1T-zirconium diselenide (P-3m1, trigonal) | r²SCAN+D3 | cell volume per atom: 25.5 Å³/atom
orthorhombic cadmium stannate | DFT-PBEsol | cell volume per atom: 12.6 Å³/atom; vs measured: volume = 12.51 Å³/atom (diffraction)
L12 trinickel aluminide | DFT-PBE | cell volume per atom: 11.3 Å³/atom
PtCu3 (Pm-3m) | DFT-r2SCAN | cell volume per atom: 12.5 Å³/atom
sigma-phase Ta2Al | DFT-PBE | cell volume per atom: 17.2 Å³/atom
LaPO4 (lanthanum phosphate) (P2_1/c, monoclinic) | HSEsol | cell volume per atom: 12.5 Å³/atom; vs measured: volume = 12.66 Å³/atom (diffraction)
marcasite-type RuSb2 (Pnnm) | vdW-DF-cx | cell volume per atom: 21.2 Å³/atom; vs measured: volume = 21.05 Å³/atom (diffraction)
BaLa2ZnO5 (I4/mcm, tetragonal) | revPBE+D3 | cell volume per atom: 15.3 Å³/atom; vs measured: volume = 15.37 Å³/atom (diffraction)
monoclinic hafnium oxide (P2_1/c, monoclinic) | r²SCAN+rVV10 | cell volume per atom: 11.4 Å³/atom; vs measured: volume = 11.53 Å³/atom (diffraction)
ZB gallium arsenide | rev-vdW-DF2 | cell volume per atom: 23.3 Å³/atom; vs measured: volume = 22.59 Å³/atom (diffraction)
cubic perovskite calcium zirconate | MS2 | cell volume per atom: 13.9 Å³/atom; vs measured: volume = 12.99 Å³/atom (diffraction)
B20 manganese monosilicide | rev-vdW-DF2 | cell volume per atom: 11.4 Å³/atom; vs measured: volume = 11.84 Å³/atom (diffraction)